First-principles data

We ran PBEsol on Cs2AgAlF6 (Fm-3m) and found that its incompressibility is 53 GPa.
When fluorite-type LaH2 (Fm-3m) is calculated with PBE, the incompressibility is 62 GPa. When LaH2 (Fm-3m) is measured, the bulk modulus is 66.7 GPa (at room temperature, by high-pressure x-ray diffraction).
When Ni<sub>8</sub>CoFe<sub>3</sub> (#47) is calculated with PET-OMat-S (machine-learned potential), the incompressibility is 169 GPa.
When Fe3CoPd4Ni4 (Pmm2) is calculated with EAM (force field), the incompressibility is 156 GPa.
When Ni<sub>3</sub>RuSi<sub>4</sub> (#6) is calculated with GFN1-xTB (tight binding), the incompressibility is 105 GPa.
When fcc Pt is calculated with rSCAN, the incompressibility is 272 GPa. Experiment gives it a bulk modulus of 275.3 GPa.
When Hg<sub>2</sub>SSe (#8) is calculated with SevenNet-0 (machine-learned potential), the incompressibility is 45 GPa.
We ran PBE on wurtzite CdTe and found that its incompressibility is 39 GPa. As measured, CdTe (cubic ZnS type, F-43m) has a bulk modulus of 42 GPa (mean cation polyhedral modulus, equals crystal's by symmetry).
When Ga<sub>2</sub>AlIn<sub>3</sub>P<sub>6</sub> (#157) is calculated with PBEsol, the incompressibility is 74 GPa.
We ran r2SCAN+rVV10 on PbSiC<sub>2</sub> (#187) and found that its incompressibility is 70 GPa.
We ran LDA on Mg<sub>6</sub>S<sub>2</sub>Se<sub>3</sub>Te (#156) and found that its incompressibility is 51 GPa.
We ran MACE-MPA-0 (machine-learned potential) on NiAgIr<sub>6</sub> (#187) and found that its incompressibility is 291 GPa.
We ran PET-OMat-S (machine-learned potential) on Zr<sub>2</sub>MoN<sub>3</sub> (#164) and found that its incompressibility is 249 GPa.
When WO<sub>3</sub> (#129) is calculated with MACE-MPA-0 (machine-learned potential), the incompressibility is 174 GPa. In the lab, WO3 (P21/c) shows a bulk modulus of 27 GPa.
When rock-salt KF is calculated with PBE, the incompressibility is 29 GPa. Measurements on it find a bulk modulus of 31.6 GPa (rock salt, 295 K, adiabatic, from single-crystal constants, ultrasonic pulse).
When Ir2NiSi6 (I4/mmm) is calculated with PET-OMat-S (machine-learned potential), the incompressibility is 167 GPa.
We ran PET-OMat-S+D3(BJ) (machine-learned potential) on PtHfS<sub>4</sub> (#10) and found that its incompressibility is 44 GPa.
We ran PET-OMAD-S (machine-learned potential) on GaIn<sub>3</sub>N<sub>2</sub>As<sub>2</sub> (#115) and found that its incompressibility is 85 GPa.
We ran PBE on B1 TiC and found that its incompressibility is 254 GPa. In experiments on it, the bulk modulus is 242 GPa (cubic, polycrystal, 293 K).
We ran PBE on GaInSe<sub>3</sub> (#148) and found that its incompressibility is 59 GPa.
When wurtzite ZnO is calculated with PBEsol, the incompressibility is 146 GPa. In the lab, it shows a bulk modulus of 142.4 GPa (wurtzite).
We ran EAM (force field) on CoNiCu (P3m1) and found that its incompressibility is 155 GPa.
When purple plague (Al<sub>2</sub>Au) is calculated with PBE, the incompressibility is 105 GPa.
We ran MACE-MPA-0 (machine-learned potential) on TaLaO<sub>4</sub> (#13) and found that its incompressibility is 134 GPa.